With DFT-HSE06, we obtain for orthorhombic As1 Ge1 Hg1 P1 in No. 24 a computed smallest direct gap of 0.215 eV. With DFT-r2SCAN, we obtain for tetragonal Dy1 Ge1 Mn2 Si1 in No. 107 a density of states within about 0.2 eV of the Fermi level of 0.858 states/eV per atom, a spin polarisation near the Fermi level of -61.83 % and a largest spin moment on one atom of 4.686 μB. Calculations on rhombohedral Cd2 Hg1 S5 Zn2 in No. 160 with DFT-PBEsol yield an electron effective mass of 0.10 m_e. With DFT-r2SCAN, we obtain for monoclinic ordered Sc0.5Al0.5N in No. 8 (on the lattice of ScGaN2) a lowest optical phonon at the zone centre (negative if imaginary) of 160.8 cm⁻¹. Calculations on orthorhombic Ca1 Cu2 Ge1 S2 Te2 in No. 42 with GW (G0W0@HSE06) yield a computed band gap of 1.96 eV. Calculations on tetragonal Ga1 Li1 Mg1 Zn2 in No. 119 with DFT-PBEsol yield a volume of 18.6 Å³/atom. Calculations on monoclinic Ba2 Br1 Cl3 H2 in No. 6 with N12 yield a highest zone-centre vibration of the computed cell of 4417 cm⁻¹ and an energy of mixing from BaHBr2 and BaHCl2 in the P2/m structure of 7.062 meV/atom. With DFT-PBEsol, we obtain for monoclinic Ca1 Cl1 O1 in No. 12 a computed band gap of 3.54 eV. With DFT-HSE06, we obtain for tetragonal C2 Cu1 K1 in No. 131 a volume of 23.7 Å³/atom. In experiments on C2 Cu1 K1 (P42/mmc), the volume is 22.92 Å³/atom (diffraction). Calculations on trigonal Ge1 Si5 in No. 156 with BLYP (remark: doubtful: it includes the strain energy of another functional's geometry) yield a formation energy of 0.03 eV/atom. With DFT (LDA), we obtain for trigonal Nb2C (niobium hemicarbide) in No. 164 a density of states within about 0.4 eV of the Fermi level of 0.526 states/eV per atom. With DFT (LDA), we obtain for triclinic As1 Cd1 P3 Si2 Zn1 in No. 1 a formation energy of -0.22 eV/atom. With optB88-vdW, we obtain for 3R-tantalum disulphide in No. 160 (-3% uniaxial strain along [0001], other dimensions held) (remark: without LO-TO splitting) a highest zone-center phonon of 405 cm-1. As measured, unstrained TaS2 (2H, P63/mmc) has a highest zone-centre phonon of 400 cm⁻¹ (Raman spectroscopy). With DFT-PBEsol, we obtain for rhombohedral Al3 Ga4 N3 Sb4 in No. 160 a volume of 20.0 Å³/atom. With DFT-r2SCAN, we obtain for tetragonal As2 Co1 La1 Ni1 in No. 119 (remark: doubtful: it relaxed to a cell whose proportions differ from the given one's by over 8%) a formation energy of -0.84 eV/atom. With DFT-PBEsol, we obtain for Mg3CdO2S2 in C2 a lowest optical phonon at the zone centre (negative if imaginary) of 91.80 cm⁻¹, a mean electronic relative permittivity of 4.594 and a long-wavelength refractive index (mean over directions) of 2.143. Calculations on cubic Cs2 H6 Si1 in No. 225 with DFT-r2SCAN yield a bulk modulus of 18 GPa. With PBEsol+DMFT, we obtain for monoclinic Al1 Ni2 Pt2 in No. 12 a largest lasting moment of a d shell in the paramagnet of 0.229 μB, a largest instantaneous moment of a d shell of 1.026 μB and a mass enhancement of the quasiparticles of 1.612. With DFT-PBEsol, we obtain for tetragonal Au4 Pd3 in No. 139 (remark: without LO-TO splitting) a highest zone-center phonon of 199 cm-1. With DFT-HSE06, we obtain for tetragonal Ca1 In1 Mg1 in No. 129 a formation energy of -0.36 eV/atom. Calculations on monoclinic Nb1 V2 Zn3 in No. 12 (on the lattice of NbV2Al3) with DFT-PBEsol (remark: without LO-TO splitting) yield a highest zone-center phonon of 249 cm-1. Calculations on trigonal HgSe (mercury(II) selenide) in No. 154 (-2.25% uniaxial strain along [1-100], other dimensions held) with DFT-PBEsol (remark: without LO-TO splitting) yield a highest zone-center phonon of 210 cm-1. As measured, unstrained HgSe (F-43m) has a highest zone-centre phonon of 133 cm⁻¹ (90 K, Raman scattering). With DFT-r2SCAN, we obtain for chalcostibite copper antimony disulphide in No. 62 (-0.8% uniaxial strain along [010]) a lowest optical phonon at the zone centre (negative if imaginary) of 35.76 cm⁻¹. With PET-OMat-S (machine-learned potential), we obtain for rock-salt GaN in Fm-3m (+4.5% biaxial strain in the (110) plane) a lowest optical phonon at the zone centre (negative if imaginary) of -172.2 cm⁻¹.